Comparing methods with experiment: volume

NaBa4B10O18ClF2 (P21/c): expt.: 12.23 Å³/atom (296 K, diffraction) | calculated: DFT-r2SCAN 12.3 Å³/atom
C8HCsN4O2 (P-1): expt.: 14.87 Å³/atom (295 K, diffraction) | calculated: r2SCAN+rVV10 14.16 Å³/atom
corundum-type Mg4Ta2O9: expt.: 10.82 Å³/atom (diffraction) | calculated: DFT-PBE 11.1 Å³/atom; DFT-PBEsol 10.77 Å³/atom; PBE0 10.76 Å³/atom
C10H8ClN3O2 (P-1): expt.: 11.29 Å³/atom (294 K, diffraction) | calculated: r2SCAN+rVV10 10.63 Å³/atom